Simulation summary

| crystal | functional | lattice parameter along the a axis [Å] | b-axis lattice constant [Å] | cell parameter along the c axis [Å] | β [°] | observed |
|---|---|---|---|---|---|---|
| monoclinic double perovskite Sr₂YbNbO₆ | revPBE+D3 | 5.797 | 5.848 | 10.028 | 125.09 | a = 5.79, b = 5.817 Å (295 K, neutron powder diffraction, on the paper's own axes) |